Al2AsSb (C222) / LAK / computed minimum direct band gap 1.733 eV
cubic triniobium tin / LAK / cell volume per atom 20 Å3/atom [measured: volume 18.64 Å³/atom (diffraction)]
Ba2Zn3As2O2 (I4/mmm, No. 139), keeping the Sr2Zn3As2O2 lattice / hybrid DFT (HSE06) / computed minimum direct band gap 1.038 eV
Rb4MgFe3F12 (C222) / DFT (r2SCAN) / net magnetic moment μ 0.6 μB/atom
Cs2LiAgCl4 (P4mm) / PET-OMat-S (machine-learned potential) / formation enthalpy -1.7 eV/atom
La2Ag4InGa (R-3m) / PW91 / electronic DOS in a window of about ±0.2 eV centered on the Fermi energy 0.369 states/eV per atom
ScAl2As3 (P-6m2, No. 187) / DFT (PBEsol) / formation enthalpy -0.6 eV/atom
HfTaSi4 (P2/c, No. 13) / DFT (PBEsol) / formation enthalpy -0.6 eV/atom
CoMn (R-3m, No. 166) / DFT (PBE) (remark: doubtful) / electronic DOS in a window of about ±0.2 eV centered on the Fermi energy 1.603 states/eV per atom / spin polarisation near the Fermi level -5.00 % / largest local magnetic moment (spin contribution) 0.299 Bohr magnetons
PtSSe, nanosheet, strained +2% along both in-plane axes / DFT (LDA) / strain energy E_s 9.176 meV/atom / mean in-plane 2D stress (positive = tensile) 2.003 N/m
MgHg2N2 (P-3m1, No. 164) / DFT (r2SCAN) (remark: doubtful: it includes the strain energy of another functional's geometry) / formation enthalpy 0.5 eV/atom
InAgO (P4/mmm, No. 123) / MACE-MPA-0 (machine-learned potential) (remark: without LO-TO splitting) / highest optical phonon frequency at Γ 248 cm⁻¹
Hf2N2O (Cmc21, No. 36) / DFT (PBEsol) / average electron effective mass 0.85 m_e
platinum diarsenide (P-3m1, No. 164), C2/m starting geometry / rev-vdW-DF2 / electronic DOS in a window of about ±0.4 eV centered on the Fermi energy 0.487 states/eV per atom / ΔE relative to the pyrite structure 312.5 meV/atom
Ge2Si (P3m1, No. 156), uniaxial strain ε = -2% along [11-20] / DFT (r2SCAN) / a-axis length 3.929 Å / lattice constant c 19.55 Å / theoretical density 4.463 g/cm^3 / average distance from each atom to its closest neighbor 2.396 Å / d_min(Si–first shell) 2.371 Å / longest Si–X distance (X = first-shell neighbor) 2.415 Å
Gd3InC (Pm-3m, No. 221) / SevenNet-0 (machine-learned potential) / formation enthalpy -0.5 eV/atom
MgZn3S2Se2 (P3m1, No. 156), uniaxial strain ε = +3% along [1-100] / DFT (PBEsol) / cell volume per atom 22 Å3/atom
sodium antimonide (Pmm2, No. 25), at 4 GPa / DFT (LDA) / cell volume per atom 23 Å3/atom [measured: Na3Sb (P63/mmc) at ambient pressure: volume 29.48 Å³/atom (diffraction)]
Pb2BiNbO6 (Amm2, No. 38), uniaxial strain ε = -1% along [001] / DFT (PBE) (remark: doubtful: the k-points may have missed a band edge, or a crossing of bands) / hole effective mass m_h* harmonically averaged over directions 1.053 m_e
ordered AlP0.4As0.6 (R3m, No. 160) / SevenNet-0 (machine-learned potential) / incompressibility 79 GPa
Cs2Mn3N2Se (P6/mmm, No. 191) / MACE-MPA-0 (machine-learned potential) (remark: not the ground state; without LO-TO splitting) / highest optical phonon frequency at Γ 852 cm⁻¹
HfW2Ti5C8 (C2/m, No. 12) / DFT (r2SCAN) / computed energy band gap 0.0 eV
Pt2Mo-type VNi2 (Immm, No. 71) / DFT (PBE) / cell volume per atom 11 Å3/atom [measured: volume 11.57 Å³/atom (diffraction)]
FePI (Pmn21, No. 31), uniaxial strain ε = +2% along [010] / DFT (r2SCAN) / cell volume per atom 18 Å3/atom